anti-Ruddlesden-Popper Na<sub>4</sub>OI<sub>2</sub>, (100) facet, film thickness 4.6 Å by DFT-r2SCAN -> ionization energy 4.52 eV
SrCaMgP2 (Cmc21), (110) surface, 8.2 Å film by TASK -> ionization energy 2.83 eV
Pb2O3 (P21/c), (001) surface, 3.6 Å film by r2SCAN+rVV10 -> ionization energy 5.72 eV
chalcopyrite SnMgSb<sub>2</sub>, (110) facet, film thickness 9.2 Å by SCAN -> ionization energy 4.98 eV
ZrTl<sub>2</sub>Br<sub>6</sub> (R-3, No. 148), two-dimensional structure, 2-layer by mTASK -> ionization energy 7.16 eV
AuO (I41/a), (110) surface, 7.2 Å film by DFT-HSE06 -> ionization energy 6.45 eV
K<sub>2</sub>Rb<sub>2</sub>OBr<sub>2</sub> (I4/mmm, No. 139), (001) facet, film thickness 8.6 Å by DFT-r2SCAN -> ionization energy 2.52 eV
GeGaSbSe (P3m1, No. 156), two-dimensional structure, 2-layer by r2SCAN+D3(BJ) (remark: doubtful) -> ionization energy 5.13 eV
Al<sub>2</sub>In<sub>3</sub>As<sub>4</sub>Sb (Imm2, No. 44), (010) facet, film thickness 6.4 Å by r2SCAN+D3(BJ) -> ionization energy 4.84 eV
TiSnSe4 (P2/c), sheet, 1 layer by DFT-r2SCAN -> ionization energy 6.05 eV
BeGeN<sub>2</sub> (Pna2<sub>1</sub>, No. 33), (010) facet, film thickness 8.9 Å by DFT-PBEsol -> ionization energy 6.03 eV
Sn<sub>4</sub>Pb<sub>2</sub>S<sub>3</sub>Se<sub>3</sub> (P-3m1, No. 164), (10-10) facet, film thickness 10.8 Å by HSE12 -> ionization energy 4.94 eV
SnSrO<sub>3</sub> (Cmcm, No. 63), (110) facet, film thickness 6.1 Å by r2SCAN+D3(BJ) -> ionization energy 5.73 eV; vs measured: SnSrO3 (Pnma): ionisation energy 7.923 eV (film, 11 nm, in situ UPS)
rhombohedral As<sub>2</sub>Te<sub>3</sub>, two-dimensional structure, 1 monolayer by MVS -> ionization energy 4.99 eV
MoWSSe<sub>3</sub> (Pmc2<sub>1</sub>, No. 26), two-dimensional structure, 3-layer by DFT (LDA) (remark: doubtful) -> ionization energy 5.66 eV
LiBr, film with its surfaces parallel to the (11-20) planes, roughly 8 Å in thickness, outermost Br sites occupied by Cl by MS2 -> ionization energy 7.52 eV
Cd<sub>2</sub>MgCl<sub>6</sub> (C2/m, No. 12), two-dimensional structure, 2-layer by r2SCAN+D3(BJ) -> ionization energy 8.30 eV
VGeO<sub>4</sub> (I4<sub>1</sub>md, No. 109), (110) facet, film thickness 6.6 Å by mBEEF -> ionization energy 6.47 eV
AlMn<sub>2</sub>O<sub>6</sub>, film with its surfaces parallel to the (10-10) planes, thickness ≈ 8 Å, indices referred to the ordered cell, Cr substituted for the outermost Mn by EV93 -> ionization energy 6.92 eV
HgCd<sub>2</sub>S<sub>2</sub>Te (Imm2, No. 44), (010) facet, film thickness 12.9 Å by DFT (LDA) -> ionization energy 5.33 eV
CoSb2O3Br2, S substituting for O (site 2 of 2) in a sheet, 1 in 12 by DFT-r2SCAN (remark: not the ground state; doubtful) -> ionization energy 5.97 eV
PdF<sub>4</sub> (Fdd2, No. 43), (100) facet, film thickness 13.8 Å by DFT-r2SCAN -> ionization energy 8.97 eV
WSrBa<sub>2</sub>O<sub>6</sub> (C2/m, No. 12), (010) facet, film thickness 6.0 Å by DFT-HSE06 -> ionization energy 5.29 eV
Zn<sub>3</sub>CdS<sub>2</sub>Se<sub>2</sub> (Cm, No. 8), (010) facet, film thickness 5.9 Å by SOGGA -> ionization energy 5.75 eV